Calculated properties

Formula & Space group & Case & Theory & Remark & Result & experiment \\
\hline
monoclinic Ta$_7$W & P2/m & - & PET-OMat-S (machine-learned potential) & - & shear modulus (Hill average) 39.70 GPa; Young's modulus (Hill average) 111.5 GPa; Poisson's ratio (Hill average) 0.405; longitudinal speed of sound in a polycrystal 3.846 km/s; transverse speed of sound in a polycrystal 1.539 km/s; elastic Debye temperature 198.2 K & - \\
monoclinic N$_4$PbSi$_2$ & P2$_1$/m & - & PBE & - & mean electron effective mass 0.43 m_e & - \\
tetragonal CaHf$_2$O$_6$Sr & P4/mmm & - & revPBE & doubtful: it includes the strain energy of another functional's geometry & formation energy -3.2 eV/atom & - \\
monoclinic Cl$_2$Mn & C2/m & - & LDA & - & calculated band gap 1.6 eV & - \\
MgZn5O6 & Cm & -3% uniaxial strain along [100], other dimensions held & rigid-ion Morse (force field) & - & energy relative to the unstrained cell 6.031 meV/atom; uniaxial stress, positive in tension -5.555 GPa & - \\
rhombohedral Al$_2$NP & R3m & -1% uniaxial strain parallel to [1$\bar{1}$00] & PBEsol & - & lattice constant a 3.424 Å; lattice constant c 17.46 Å; density 2.762 g/cm³; mean distance to the nearest neighbour 2.022 Å; shortest distance from P to its first shell of neighbours 2.249 Å; longest distance from P to its first shell of neighbours 2.343 Å & - \\
AlNZr$_2$ MAX phase & - & - & PBE & - & lattice constant a 3.253 Å; lattice constant c 14.41 Å; density 5.616 g/cm³; mean distance to the nearest neighbour 2.451 Å; shortest distance from N to its first shell of neighbours 2.270 Å; longest distance from N to its first shell of neighbours 2.270 Å & - \\
cubic AuTm & Pm$\bar{3}$m & with the lattice vectors of TmHg & r2SCAN & doubtful: the average over energy may be far from the value at the Fermi level itself, and can even change the other way & density of states within about 0.2 eV of the Fermi level 4.125 states/eV per atom; mean Fermi velocity 1.263 10⁵ m/s; spin polarisation near the Fermi level -85.25 % & - \\
HfSnSe4 & - & sheet, on the lattice of HfSnS4 & LDA & - & density of states within about 0.2 eV of the Fermi level 0.204 states/eV per atom & - \\
Sn3Ge3Si4 & Imm2 & +3.6% biaxial strain in the (100) plane, other dimensions held & GFN1-xTB (tight binding) & - & energy relative to the unstrained cell 30.61 meV/atom; mean in-plane stress, positive in tension 4.872 GPa & - \\
trigonal Se$_8$SiSn$_3$ & P$\bar{3}$m1 & (0001) plane strained biaxially by -1.5% & PBE+D3(BJ) & - & energy relative to the unstrained cell 4.723 meV/atom; mean in-plane stress, positive in tension -2.061 GPa & - \\
wurtzite CdS & P6$_3$mc & (11$\bar{2}$0) plane strained biaxially by -2.4% & LDA & - & hole mass (harmonic mean over directions) 0.309 m_e; energy relative to the unstrained cell 7.365 meV/atom; mean in-plane stress, positive in tension -1.895 GPa & unstrained CdS (wurtzite, P63mc): hole mass = 0.8 m_e \\
Ru & Fm-3m & - & r2SCAN & doubtful: it includes the strain energy of another functional's geometry & energy relative to the hcp structure 120.6 meV/atom & - \\
hexagonal MoS$_2$Se$_2$V & P$\bar{6}$m2 & (0001) plane strained biaxially by +2.4% & r2SCAN+rVV10 & - & largest spin moment on one atom 1.094 μB & - \\
tetragonal Co$_6$TaTi & P4/mmm & - & WC & - & density of states within about 0.2 eV of the Fermi level 0.992 states/eV per atom & - \\
orthorhombic Bi$_5$GaIn$_5$P & Pmm2 & - & PBE+D3(BJ) & doubtful: the average over energy may be far from the value at the Fermi level itself, and can even change the other way & density of states within about 0.4 eV of the Fermi level 0.338 states/eV per atom & - \\
orthorhombic O$_3$PbSn & Amm2 & - & PBE & - & lowest optical phonon at the zone centre (negative if imaginary) -59.25 cm⁻¹ & - \\
S$_2$Si & - & freestanding sheet, with the lattice vectors of GeS$_2$ & revPBE+D3(BJ) & - & calculated smallest direct gap 2.077 eV & - \\
cubic N$_4$Si$_3$ & - & (110) plane strained biaxially by +0.8% & BLYP & - & mean electron effective mass 0.39 m_e & N4Si3 (amorphous): electron mass = 0.5 m_e (film, approximate value) \\
tetragonal Al$_2$CoPt & P4/mmm & - & PBE & - & density 9.662 g/cm³; mean distance to the nearest neighbour 2.547 Å; lattice constant a 2.999 Å; lattice constant c 5.885 Å; mean distance from the Pt site to its 8 nearest neighbours 2.655 Å & - \\
InTe & - & freestanding sheet, strained -1% along both in-plane axes & PBE & - & ionization energy 5.5 eV & - \\
wurtzite GaN & P6$_3$mc & -2.4% uniaxial strain parallel to [1$\bar{1}$00] & PBEsol & - & lattice constant a 3.131 Å; lattice constant c 5.203 Å; density 6.196 g/cm³; mean distance to the nearest neighbour 1.930 Å; shortest distance from Ga to its first shell of neighbours 1.930 Å; longest distance from Ga to its first shell of neighbours 1.949 Å & unstrained GaN (hexagonal, P63mc): a = 3.189, c = 5.186 Å, density = 6.1 g/cm³ (293 K) \\
rhombohedral HgO$_3$Pb & R32 & (0001) plane strained biaxially by -2% & PBE & - & volume 15 Å³/atom & - \\
β-cristobalite-type GeO2 & I-42d & - & PBEsol & without LO-TO splitting & highest zone-center phonon frequency 895 cm-1 & GeO2 (rutile-type, P42/mnm): highest zone-centre phonon = 873 cm⁻¹ (300 K, micro-Raman spectroscopy) \\
tetragonal Cu$_4$MgO$_5$ & I$\bar{4}$m2 & - & PET-OMat-S (machine-learned potential) & - & bulk modulus 130 GPa & - \\
orthorhombic O$_5$RuW & Amm2 & - & CHGNet 0.3.0 (machine-learned potential) & without LO-TO splitting & highest zone-center phonon frequency 737 cm-1 & - \\
Mg2PBr & - & sheet & RPBE & - & lowest optical phonon at the zone centre (negative if imaginary) 55.97 cm⁻¹ & - \\
cubic PbZrO3 & Pm-3m & at 2 GPa & PBEsol & - & calculated smallest direct gap 2.359 eV & - \\
orthorhombic AsB$_4$NP$_2$ & Amm2 & - & PBEsol & - & longest distance from As to its first shell of neighbours 2.033 Å & - \\
hexagonal C$_3$GeSi$_2$ & P6$_3$mc & (11$\bar{2}$0) plane strained biaxially by -1.6% & GFN1-xTB (tight binding) & - & hole mass (harmonic mean over directions) 1.255 m_e; energy relative to the unstrained cell 7.978 meV/atom; mean in-plane stress, positive in tension -6.991 GPa & - \\
tetragonal KLaO$_6$Zr$_2$ & I$\bar{4}$2m & (001) plane strained biaxially by -0.8% & PBE & doubtful & mean electron effective mass 6.81 m_e & - \\
WMo2N3 & P-3m1 & +2% uniaxial strain along [0001] & r2SCAN & - & volume 10 Å³/atom & - \\